DFT results

Task: estimate the r2SCAN result for CuBr3 (space group R-3m).
Answer: calculated density 4.785 g/cm³, average nearest-neighbor distance 2.630 Å, lattice parameter a 3.895 Å, length of lattice vector c 24.04 Å and ⟨d⟩ from the Cu site to its 6 NNs 2.637 Å

Task: estimate the r2SCAN result for Mg4ZnCd3In4 (space group P-43m).
Answer: calculated density 5.505 g/cm³, average nearest-neighbor distance 2.796 Å, lattice parameter a 6.614 Å, average distance between Zn and its 8 nearest neighbours 2.764 Å and average distance between Cd and its 8 nearest neighbours 2.899 Å

Task: estimate the r2SCAN result for CaCd$_{4}$Se$_{4}$Te (space group Cm).
Answer: calculated density 6.256 g/cm³, average nearest-neighbor distance 2.800 Å, lattice parameter a 12.98 Å, b-axis length 5.851 Å, length of lattice vector c 9.176 Å and β angle of the conventional unit cell 134.7 degrees

Task: estimate the PBEsol result for In$_{2}$SnTe$_{4}$S (space group P1).
Answer: calculated density 5.176 g/cm³, average nearest-neighbor distance 2.674 Å, lattice parameter a 6.559 Å, b-axis length 7.024 Å, length of lattice vector c 7.095 Å and average distance between S and its 2 nearest neighbours 2.518 Å

Task: estimate the r2SCAN result for Ta$_{4}$NbVC$_{3}$ (space group P3m1).
Answer: calculated density 12.44 g/cm³, average nearest-neighbor distance 2.159 Å, lattice parameter a 3.087 Å, length of lattice vector c 14.62 Å and ⟨d⟩ from the V site to its 3 NNs 2.077 Å

Task: estimate the HSE06 result for In$_{2}$GaAlSb$_{4}$ (space group Pm).
Answer: calculated density 5.270 g/cm³, average nearest-neighbor distance 2.706 Å, lattice parameter a 7.770 Å, b-axis length 4.492 Å, length of lattice vector c 7.784 Å and β angle of the conventional unit cell 109.4 degrees

Experiment gives BaIr2P2 (I4/mmm) a = 3.947, c = 12.559 Å (ThCr2Si2-type tetragonal, single crystal, single-crystal X-ray diffraction).
Q: What does r2SCAN give for BaIr$_{2}$P$_{2}$ (space group I4/mmm)?
A: The calculated density is 9.698 g/cm³, the average nearest-neighbor distance is 2.563 Å, the lattice parameter a is 3.958 Å, the length of lattice vector c is 12.76 Å and the ⟨d⟩ from the P site to its 4 NNs is 2.357 Å.

Task: estimate the r2SCAN result for LaYO$_{3}$ (space group P3m1) (SL with (m, n) = (1, 1)).
Answer: calculated density 6.100 g/cm³, average nearest-neighbor distance 2.328 Å, lattice parameter a 3.803 Å, length of lattice vector c 5.995 Å, average distance between La and its 7 nearest neighbours 2.491 Å and average distance between Y and its 7 nearest neighbours 2.430 Å

Task: estimate the r2SCAN result for Ti3Ir2CoAl3 (space group P-62m).
Answer: calculated density 8.426 g/cm³, average nearest-neighbor distance 2.554 Å, lattice parameter a 7.125 Å, length of lattice vector c 2.994 Å and ⟨d⟩ from the Co site to its 6 NNs 2.421 Å

Experimentally, unstrained CoFe (wairauite, Pm-3m) has a density of 8.23 g/cm³ (calculated from X-ray cell).
Q: What does r2SCAN give for B2 CoFe (biaxial ε$_{∥}$ = -1.2%, (110) plane)?
A: The calculated density is 8.482 g/cm³, the average nearest-neighbor distance is 2.428 Å, the shortest center-to-vertex distance in the Co coordination polyhedron is 2.428 Å, the maximum distance from Co to its first-shell neighbors is 2.460 Å and the strain component in the direction normal to (110) is 0.719 %.

Q: What does r2SCAN give for MoSi (space group P4/nmm)?
A: The calculated density is 7.380 g/cm³, the average nearest-neighbor distance is 2.575 Å, the lattice parameter a is 3.184 Å, the length of lattice vector c is 5.508 Å and the ⟨d⟩ from the Si site to its 14 NNs is 2.793 Å.

Task: estimate the r2SCAN+D3(BJ) result for SiGe5P6 (space group Cm).
Answer: calculated density 3.723 g/cm³, average nearest-neighbor distance 2.309 Å, lattice parameter a 6.241 Å, b-axis length 10.81 Å, length of lattice vector c 7.910 Å and β angle of the conventional unit cell 105.2 degrees

Task: estimate the r2SCAN result for LuSc2In2N5 (space group Imm2).
Answer: calculated density 7.635 g/cm³, average nearest-neighbor distance 2.278 Å, lattice parameter a 3.272 Å, b-axis length 4.630 Å, length of lattice vector c 16.21 Å and ⟨d⟩ from the Lu site to its 6 NNs 2.331 Å

Task: estimate the r2SCAN result for Ca$_{2}$CuZn$_{6}$ (space group P$\bar{3}$m1).
Answer: calculated density 5.539 g/cm³, average nearest-neighbor distance 2.684 Å, lattice parameter a 5.578 Å, length of lattice vector c 5.963 Å and ⟨d⟩ from the Cu site to its 6 NNs 2.588 Å

Task: estimate the r2SCAN result for V5Ru (space group Cmmm).
Answer: calculated density 7.480 g/cm³, average nearest-neighbor distance 2.556 Å, lattice parameter a 4.248 Å, b-axis length 12.54 Å, length of lattice vector c 2.964 Å and ⟨d⟩ from the Ru site to its 8 NNs 2.579 Å

Task: estimate the r2SCAN result for IrRh$_{7}$ (space group Fm$\bar{3}$m).
Answer: calculated density 13.75 g/cm³, average nearest-neighbor distance 2.691 Å, lattice parameter a 7.610 Å and ⟨d⟩ from the Rh site to its 12 NNs 2.691 Å

Task: estimate the r2SCAN result for ordered Ga$_{0.4}$Al$_{0.6}$Sb (space group Imm2).
Answer: calculated density 4.699 g/cm³, average nearest-neighbor distance 2.665 Å, lattice parameter a 4.364 Å, b-axis length 21.80 Å, length of lattice vector c 6.159 Å and ⟨d⟩ from the Sb site to its 4 NNs 2.670 Å

Task: estimate the r2SCAN result for LiBa$_{2}$AgP$_{2}$ (space group P$\bar{6}$m2).
Answer: calculated density 4.835 g/cm³, average nearest-neighbor distance 2.866 Å, lattice parameter a 4.500 Å, length of lattice vector c 8.841 Å and ⟨d⟩ from the P site to its 3 NNs 2.598 Å

Task: estimate the r2SCAN result for Zn$_{2}$Cd$_{2}$SeTe$_{3}$ (space group Amm2).
Answer: calculated density 5.617 g/cm³, average nearest-neighbor distance 2.624 Å, lattice parameter a 4.376 Å, b-axis length 8.799 Å, length of lattice vector c 12.55 Å and ⟨d⟩ from the Zn site to its 4 NNs 2.624 Å

Task: estimate the r2SCAN result for PtNiCoAl$_{3}$ (space group P4mm).
Answer: calculated density 8.740 g/cm³, average nearest-neighbor distance 2.498 Å, lattice parameter a 2.844 Å, length of lattice vector c 9.248 Å and ⟨d⟩ from the Co site to its 14 NNs 2.649 Å

Q: What does r2SCAN give for MgTa2Ti (space group P4/mmm)?
A: The calculated density is 9.822 g/cm³, the average nearest-neighbor distance is 2.796 Å, the lattice parameter a is 2.796 Å, the length of lattice vector c is 9.390 Å and the ⟨d⟩ from the Ta site to its 12 NNs is 2.978 Å.

Q: What does r2SCAN give for SrRhFeB$_{2}$ (space group I$\bar{4}$m2) (remark: doubtful: a missing or small moment may come from starting with too little spin, or none)?
A: The calculated density is 5.835 g/cm³, the average nearest-neighbor distance is 2.274 Å, the lattice parameter a is 3.811 Å, the length of lattice vector c is 10.50 Å and the ⟨d⟩ from the Rh site to its 4 NNs is 2.031 Å.

Q: What does r2SCAN give for RhPtSi (space group F-43m)?
A: The calculated density is 12.18 g/cm³, the average nearest-neighbor distance is 2.435 Å, the lattice parameter a is 5.624 Å and the ⟨d⟩ from the Rh site to its 4 NNs is 2.435 Å.

As measured, unstrained InN (cubic, F-43m) has a density of 6.97 g/cm³ (X-ray).
Q: What does r2SCAN give for cubic InN (biaxial ε$_{∥}$ = +1.6%, (001) plane)?
A: The calculated density is 6.765 g/cm³, the average nearest-neighbor distance is 2.174 Å, the shortest center-to-vertex distance in the N coordination polyhedron is 2.174 Å, the maximum distance from N to its first-shell neighbors is 2.174 Å and the strain component in the direction normal to (001) is -2.229 %.

Q: What does r2SCAN give for IrCu2Ga (space group P4/mmm)?
A: The calculated density is 12.62 g/cm³, the average nearest-neighbor distance is 2.571 Å, the lattice parameter a is 3.636 Å, the length of lattice vector c is 3.873 Å and the ⟨d⟩ from the Ir site to its 12 NNs is 2.628 Å.

In the lab, CoGe2 (face-centered orthorhombic) shows a density of 7.5 g/cm³.
Task: estimate the r2SCAN result for CoGe$_{2}$ (space group Pnnm).
Answer: calculated density 7.553 g/cm³, average nearest-neighbor distance 2.363 Å, lattice parameter a 5.680 Å, b-axis length 5.758 Å, length of lattice vector c 2.746 Å and min. NN distance for Co 2.363 Å

In the lab, VN (Fm-3m) shows a density of 6.1 g/cm³ (face-centred cubic) and a = 4.124 Å (diffraction).
Task: estimate the PBEsol result for rocksalt VN.
Answer: calculated density 6.370 g/cm³, average nearest-neighbor distance 2.038 Å, lattice parameter a 4.076 Å and ⟨d⟩ from the V site to its 6 NNs 2.038 Å

Q: What does r2SCAN give for Rh4IrPtCu6 (space group Cm)?
A: The calculated density is 12.63 g/cm³, the average nearest-neighbor distance is 2.579 Å, the lattice parameter a is 7.484 Å, the b-axis length is 7.546 Å, the length of lattice vector c is 5.805 Å and the β angle of the conventional unit cell is 108.8 degrees.

Q: What does r2SCAN give for LuIn2S4 (space group Imma)?
A: The calculated density is 5.154 g/cm³, the average nearest-neighbor distance is 2.602 Å, the lattice parameter a is 7.704 Å, the b-axis length is 7.987 Å, the length of lattice vector c is 11.16 Å and the average distance between Lu and its 6 nearest neighbours is 2.697 Å.

Q: What does r2SCAN give for Sr$_{2}$CaO$_{2}$ClBr (space group I4mm)?
A: The calculated density is 4.052 g/cm³, the average nearest-neighbor distance is 2.534 Å, the lattice parameter a is 4.401 Å, the length of lattice vector c is 15.35 Å and the ⟨d⟩ from the Ca site to its 4 NNs is 2.201 Å.

Task: estimate the r2SCAN result for LaYMo$_{2}$N$_{6}$ (space group Amm2).
Answer: calculated density 5.814 g/cm³, average nearest-neighbor distance 1.962 Å, lattice parameter a 6.161 Å, b-axis length 3.485 Å, length of lattice vector c 13.40 Å and ⟨d⟩ from the Mo site to its 4 NNs 1.877 Å

Task: estimate the PBEsol result for K$_{2}$RbNbO$_{4}$ (space group I$\bar{4}$).
Answer: calculated density 3.002 g/cm³, average nearest-neighbor distance 2.167 Å, lattice parameter a 5.660 Å, length of lattice vector c 11.07 Å and ⟨d⟩ from the Rb site to its 4 NNs 2.733 Å